First-principles data

| formula | space group | system | measured | method | remark | E_vac − E_VBM [eV] |
|---|---|---|---|---|---|---|
| trigonal YAlN2 | P3m1 | (11-20) face, thickness t = 5.2 Å | - | PBE | - | 3.73 |
| orthorhombic KNaTe | Pnma | (001) face, thickness t = 4.7 Å | - | PBE | - | 3.18 |
| SrSbSe3 | - | two-dimensional structure | - | PBE | - | 6.07 |
| rock-salt lead(II) selenide | - | (110) face, thickness t = 8.6 Å | - | PBE+SOC | - | 4.53 |
| Janus SnSSe | - | two-dimensional structure, layer count 3 | - | PBE+D3(BJ) | doubtful | 6.36 |
| monoclinic SnGeSb2Te5 | Cm | (010) face, thickness t = 6.2 Å | - | r²SCAN | - | 4.62 |
| Sc3InN4 | R-3m | (11-20) surface, 8.0 Å film | - | PBEsol | - | 3.75 |
| rhombohedral tungsten disulphide | - | two-dimensional structure, layer count 2 | WS2 (R3m): ionisation energy 5.74 eV (film, 1 layer) | LDA | doubtful | 5.43 |
| monoclinic Sb2STe2 | C2/m | two-dimensional structure, thickness 1 layer | - | PBE+D3(BJ) | - | 5.01 |
| α-GeSe | Pnma | sheet, 2 layers | GeSe (orthorhombic layered, Pnma): ionisation energy 5.48 eV (XPS) | HSE06@PBE | - | 4.77 |
| trigonal In5AlN6 | P31m | (10-10) face, thickness t = 15.6 Å | - | PBEsol | - | 5.39 |
| orthorhombic Mg5ZnO6 | Cmmm | (010) face, thickness t = 12.7 Å | - | HSE06 | - | 5.53 |
| monoclinic NaBS2 (sodium metathioborate) | P21/c | (010) face, thickness t = 8.2 Å | - | PBEsol | - | 5.14 |
| rutile titania | P42/mnm | (100) face, thickness t = 13.9 Å | TiO2 (P42/mnm): ionisation energy 7.67 eV (single crystal, (110) face, UPS work function plus XPS valence-band edge) | WC | - | 7.46 |
| Mg4ZnO5 | C2/m | (110) surface, 5.6 Å film | - | PBE | - | 4.68 |
| ordered Sc0.5In0.5N | - | (110) thin film, t_film ≈ 9 Å, surface ∥ parent {100}_cubic | - | r²SCAN | - | 3.86 |
| tetragonal ordered Ga0.5Al0.5N | P4/mmm | (110) face, thickness t = 18.6 Å | - | PBEsol | - | 4.40 |
| SnGeSeTe | Pmc21 | sheet, 3 layers | - | r²SCAN | doubtful | 4.29 |
| Pb4S3Se | R-3m | (10-10) surface, 6.2 Å film | - | PBE | - | 4.61 |
| tetragonal MgO (magnesia) | P42/mnm | (100) face, thickness t = 13.9 Å | MgO (rock-salt, Fm-3m): ionisation energy 6.7 eV ((100) face) | r²SCAN+D4 | - | 5.76 |
| Ga2SeS | - | sheet | - | PBEsol | doubtful | 6.18 |
| tetragonal Si2CGe | I-42d | (110) face, thickness t = 3.5 Å | - | LAK | - | 5.10 |
| BiSb3Se6 | Cm | sheet, 1 layer | - | PBEsol+D3(BJ) | - | 5.38 |
| orthorhombic ordered Ge0.5Si0.5O2 | Cmmm | (010) face, thickness t = 12.3 Å | - | HSE06@PBE | - | 9.14 |